Computed values

At the optB88-vdW level, Hf2ZrC2 (R-3m) shows a density of states within about 0.2 eV of the Fermi level of 0.506 states/eV per atom.
At the HSE level, CoRhTaZn (I-4m2, #119) (external pressure of 20 GPa) shows a volume of 12.6 Å³ per atom.
At the HSE level, AsB<sub>3</sub>N<sub>2</sub> (I-4m2, #119) (external pressure of 5 GPa) shows a calculated band gap of 1.69 eV.
At the r²SCAN level, I<sub>4</sub>KLi<sub>2</sub>Na (I-42m, #121) shows a lowest optical phonon at the zone centre (negative if imaginary) of 33.93 cm⁻¹, a mean electronic relative permittivity of 2.638, a long-wavelength refractive index (mean over directions) of 1.624 and a birefringence (extraordinary less ordinary index) of -0.013.
According to AM05, AlInMgSc (Pmmm, #47) has a volume of 19.8 Å³ per atom.
At the GGA-PBEsol level, Al<sub>4</sub>CuPtRh<sub>2</sub> (C222, #21) shows a lowest optical phonon at the zone centre (negative if imaginary) of 86.27 cm⁻¹, an electron-phonon coupling constant λ of 0.198 and an electrons' mean free path at 300 K of 14.73 nm.
At the GGA-PBEsol level, Ba2AgP (R-3m) shows a calculated smallest direct gap of 0.712 eV.
According to HSE, NiPd (R-3m) (remark: doubtful) has a formation energy of -0.13 eV per atom.
According to GGA-PBEsol, Mg3Nb2O8 (C2/m) has a static dielectric constant of 8.8.
At the DFT-LDA level, PdPtRh<sub>8</sub> (P4/m, #83) shows a formation energy of 0.02 eV per atom.
According to r²SCAN, Co<sub>3</sub>VZn<sub>2</sub> (P4/mmm, #123) has a formation energy of -0.01 eV per atom.
According to TM, CuNb<sub>2</sub> (I4/mcm, #140) has a density of states within about 0.2 eV of the Fermi level of 0.883 states/eV per atom.
According to r²SCAN, FeSi2 (Fm-3m) (+0.5% biaxial strain in the (111) plane) (remark: without LO-TO splitting) has a highest zone-center phonon of 323 cm⁻¹.
As measured, unstrained Rh (Fm-3m) has a volume of 13.75 Å³/atom (diffraction). At the r²SCAN level, Rh (P63/mmc) (-1% biaxial strain in the (0001) plane) shows a volume of 13.5 Å³ per atom.
At the GGA-PBEsol level, Ag<sub>2</sub>PS<sub>3</sub> (Imm2, #44) shows an elastic Debye temperature of 235.2 K.
According to HSE, Al3BP3Sb (P3m1) has a lowest optical phonon at the zone centre (negative if imaginary) of 43.83 cm⁻¹.
At the HSE level, InGa3As3Sb (Pm) shows a transverse speed of sound in a polycrystal of 2.624 km/s and an elastic Debye temperature of 293.4 K.
At the AM05 level, Cu<sub>2</sub>Sc<sub>3</sub>Zn (P4/mmm, #123) shows a calculated band gap of 0.00 eV.
At the PBEsol+DMFT level, Ti2Pd (Fmmm) shows a largest lasting moment of a d shell in the paramagnet of 0.095 μB, a largest instantaneous moment of a d shell of 1.664 μB and a mass enhancement of the quasiparticles of 1.174.
At the GGA-PBEsol level, Ga<sub>2</sub>Hf (P6/mmm, #191) shows a density of states within about 0.2 eV of the Fermi level of 0.172 states/eV per atom and a mean Fermi velocity of 5.046 10⁵ m/s.
At the SCAN+rVV10 level, hexagonal delafossite CuO<sub>2</sub>Y (external pressure of 5 GPa) shows a volume of 14.6 Å³ per atom.
At the GGA-PBEsol level, PbS<sub>2</sub>Se<sub>2</sub>Sn<sub>3</sub> (Cmmm, #65) (remark: doubtful: the cell and its end members may not have kept one structure) shows an energy of mixing from PbSn3Se4 and PbSn3S4 in the Cmmm structure of 17.01 meV/atom.
In experiments on Ga0.2In0.8N (alloy, P63mc), the band gap is 0.98 eV (film, 10 K, photoluminescence). At the CAM-B3LYP level, In4GaN5 (R-3m) shows a calculated band gap of 4.13 eV.
At the MACE-MPA-0 (machine-learned potential) level, C<sub>2</sub>GeSn<sub>3</sub> (Imm2, #44) shows a shear modulus (Hill average) of 34.89 GPa, a Young's modulus (Hill average) of 92.91 GPa, a Poisson's ratio (Hill average) of 0.332, a Vickers hardness (empirical estimate) of 5.268 GPa, a longitudinal speed of sound in a polycrystal of 4.704 km/s and a transverse speed of sound in a polycrystal of 2.361 km/s.
According to SevenNet-l3i5 (machine-learned potential), YCo2P2 (I4/mmm) has a shear modulus (Hill average) of 75.39 GPa, a Young's modulus (Hill average) of 194.1 GPa, an elastic constant C11 of 282.1 GPa, an elastic constant C12 of 93.83 GPa, an elastic constant C13 of 104.9 GPa and an elastic constant C33 of 206.0 GPa.
At the vdW-DF2 level, Al<sub>2</sub>InP<sub>2</sub>Sb (P3m1, #156) shows a density of states within about 0.2 eV of the Fermi level of 0.117 states/eV per atom.
At the r²SCAN level, CaCl<sub>6</sub>Na<sub>2</sub>Sn (R3, #146) shows a formation energy of -1.98 eV per atom.
According to optB88-vdW, CsAuHgTe2 (Cmme) has a volume of 38.3 Å³ per atom.
At the GGA-PBEsol level, V2FeW (P4/mmm) shows a volume of 12.8 Å³ per atom.
According to r²SCAN, MoRh<sub>3</sub>Zn<sub>2</sub> (P4/mmm, #123) has a volume of 13.7 Å³ per atom.
According to GW (G₀W₀@HSE06), In<sub>2</sub>PSb (Cm, #8) has a calculated band gap of 0.60 eV.
According to GGA-PBEsol, CGe<sub>3</sub>Sn<sub>2</sub>V<sub>2</sub> (Pmm2, #25) has a formation energy of 0.53 eV per atom.